How well do first-principles methods describe EuAuIn2 (Cmcm)?

### Volume
| source | value | notes |
|---|---|---|
| GGA-PBE | 25.16 Å³/atom | calculated |
| r²SCAN | 24.49 Å³/atom | calculated |
| expt. | 24.37 Å³/atom | diffraction |